With r²SCAN+D3(BJ), we obtain for a (112̄0) slab of Cl2 Li5 N1 in R3̄m (9.0 Å film) an IP of 3.54 eV.
With GGA-PBEsol, we obtain for a (001) slab of rutile-type CaBr₂ (8.8 Å film) an IP of 6.34 eV.
Calculations on a (100) slab of rutile-type ZrO₂ (9.8 Å film) with GGA-PBEsol yield an IP of 7.44 eV.
Calculations on a (112̄0) slab of Al2 As1 P1 in R3m (3.9 Å film) with r²SCAN yield an IP of 6.09 eV.
With PBE0@PBE, we obtain for the (001) surface of Li4NH in I41/a (9.8 Å film) an IP of 3.59 eV.
Calculations on a (112̄0) slab of C1 Ge2 Sn3 in P3m1 (8.1 Å film) with GGA-PBEsol yield an IP of 4.37 eV.
Calculations on a (112̄0) slab of Ca1 Cu1 P1 in P6₃/mmc (4.0 Å film) with optB88-vdW yield an IP of 3.75 eV.
Calculations on a (010) slab of Ga1 Li1 S2 in Pna2₁ (15.8 Å film) with LDA yield an IP of 6.54 eV.
Calculations on a two-dimensional crystal of 3R-MoSSe (3 layers) with rev-vdW-DF2 (remark: doubtful) yield an IP of 3.88 eV.
Calculations on a two-dimensional crystal of Sb4 Se3 Te3 in Pm (2 layers) with LDA (remark: doubtful) yield an IP of 4.52 eV.
With HSE06@PBE, we obtain for a sheet of As4S2OSe3 (remark: doubtful) an IP of 5.61 eV.
With vdW-DF-cx, we obtain for a (110) slab of chalcopyrite ZnSnP₂ in I4̄2d (7.9 Å film) an IP of 5.09 eV. Experimentally, ZnSnP2 (I-42d) has an ionisation energy of 5.2 eV.
Calculations on a (112̄0) slab of F1 N1 Sr2 in R3̄m (3.8 Å film) with GGA-PBE yield an IP of 2.17 eV.
Calculations on a (010) slab of Ge5 S1 Te4 in Cm (8.2 Å film) with GGA-PBEsol yield an IP of 4.69 eV.
Calculations on the (001) surface of La2SO6 in C2/c (7.9 Å film) with GGA-PBEsol yield an IP of 4.96 eV.
With HSE06@PBE, we obtain for a (110) film of LiCl (about 7 Å thick, with Ag for the outermost Li) an IP of 7.15 eV.
With HSE06@PBE, we obtain for a (101̄0) slab of 4H-SiC (8.0 Å film, hydrogen-capped) an IP of 5.65 eV.
Calculations on a (010) slab of O5 Ta2 in Pmmn (13.0 Å film) with GGA-PBEsol yield an IP of 5.63 eV.
Calculations on a Cd_In center in a sheet of Ga1 In1 Se2 (1 in 9) with HSE (remark: doubtful) yield an IP of 6.22 eV.
With r²SCAN+D3(BJ), we obtain for the (100) surface of LiBeAs in P4/nmm (9.4 Å film) an IP of 4.41 eV.
With GGA-PBEsol, we obtain for the (010) surface of SnGeSeTe in Cm (8.4 Å film) an IP of 4.53 eV.
With r²SCAN, we obtain for a (112̄0) slab of Be3 Cd1 S3 Se1 in R3m (5.4 Å film) an IP of 6.07 eV.
Calculations on the (11-20) surface of Zn2SSe in P3m1 (5.8 Å film) with LDA yield an IP of 6.27 eV.
Calculations on a (100) slab of Cd1 Hg1 S2 in Pca2₁ (3.6 Å film) with GGA-PBEsol yield an IP of 5.55 eV.